Calculated properties

Task: estimate the hybrid DFT (HSE06) result for chalcopyrite ZnSnP2 (I-42d) (+1.6% uniaxial strain along [001]).
Answer: average lateral strain -0.513 %

Task: estimate the r2SCAN+rVV10 result for ilmenite nickel titanate (-1% [0001] uniaxial strain) (remark: not the ground state).
Answer: cell volume per atom 10 Å3/atom
In the lab, unstrained NiTiO3 (R-3) shows a volume of 10.11 Å³/atom (diffraction).

Task: estimate the MACE-MPA-0+D3(BJ) (machine-learned potential) result for fluorite-type SrCl2 (Fm-3m) (-2.4% uniaxial strain along [110]).
Answer: strain energy per atom 1.669 meV/atom and axial stress under uniaxial loading (tensile positive) -0.778 GPa

Q: What does DFT (LDA) give for orthorhombic PdPt₄W (#47)?
A: The DOS near E_F (about ±0.4 eV) is 0.906 states/eV per atom.

Task: estimate the r2SCAN+D3(BJ) result for monoclinic MoW₃S₄O₄ (#6).
Answer: cell volume per atom 15 Å3/atom

Task: estimate the MACE-MPA-0 (machine-learned potential) result for trigonal Zn₄Ca₂S₅Se (#156).
Answer: cell volume per atom 24 Å3/atom

Task: estimate the hybrid DFT (HSE06) result for orthorhombic Al₂Ru₃Ta (#65).
Answer: DOS near E_F (about ±0.2 eV) 0.201 states/eV per atom

Q: What does PBEsol+DMFT give for orthorhombic V₂NbC (#63)?
A: The highest long-lived on-site d-electron moment in the paramagnetic (PM) phase is 0.138 μ_B, the max. d-shell μ_inst is 1.785 μ_B and the m*/m_band is 1.192.

Q: What does hybrid DFT (HSE06) give for tetragonal dinickel silicide (#129) (remark: doubtful: it includes the strain energy of another functional's geometry)?
A: The formation energy is -0.5 eV/atom.
As measured, Ni2Si (Pnma) has a formation enthalpy of -33.5 kcal/mol (298 K).

Task: estimate the TM result for tetragonal AlGa₂Hf (#139).
Answer: DOS near E_F (about ±0.2 eV) 0.280 states/eV per atom and Fermi-surface average of v_F 7.218 10⁵ m/s

Q: What does hybrid DFT (HSE06) give for hexagonal Rh₆AlSi₄ (#187)?
A: The formation energy is -1.0 eV/atom.

Q: What does DFT-PBEsol give for tetragonal Zn₆InMg₃Ca₂ (#107)?
A: The formation energy is -0.1 eV/atom.